DFT results

crystal & space group & case & functional & remark & ionization energy [eV] & lab value \\
\hline
ordered Hf₀.₅Ti₀.₅PtSe₄ & - & Nb incorporated on the Pt sublattice (site 1 of 2) in a sheet, 1 in 4 & r2SCAN & - & 5.39 & - \\
Ta₃O₇F & Cmmm, #65 & (0 1 0) surface plane, 16.0 Å film & r²SCAN+D3(BJ) & - & 5.83 & - \\
Bi₂SSe₂ & Pnma, #62 & (0 0 1) surface plane, 5.8 Å film & r2SCAN & - & 5.39 & - \\
KCl₂ & C2/m, #12 & (0 1 0) surface plane, 4.3 Å film & HSE06 & - & 7.15 & - \\
Cs₂HgClBr₃ & Immm, #71 & (1 0 0) surface plane, 10.9 Å film & HSE06 & - & 5.84 & - \\
KInTe₂ & I4/mcm, #140 & (1 0 0) surface plane, 4.3 Å film & PBEsol & - & 5.51 & - \\
CdHg4SeTe4 & Imm2 & (010) surface, 4.6 Å film & TM & - & 5.13 & - \\
CsK2Sb & Fm-3m & (110) surface, 12.1 Å film & PBEsol & - & 2.54 & CsK2Sb (Fm-3m): ionisation energy 1.93 eV (film, photoemission spectral response) \\
CdZnS2 & Cm & (010) surface, 3.9 Å film & HISS & - & 7.03 & - \\
HfZrPtSe₆ & Cm, #8 & two-dimensional crystal, 1 layer & rVV10 & - & 5.51 & - \\
CsC & Pnma, #62 & (0 1 0) surface plane, 7.4 Å film & HSE06 & doubtful: the cells may differ in a second way, such as a distortion that only some of them made, so their differences needn't come from the stated change & 3.43 & - \\
BeZnS₂ & Cm, #8 & (112̄0) surface plane, 3.6 Å film & LDA & - & 6.77 & - \\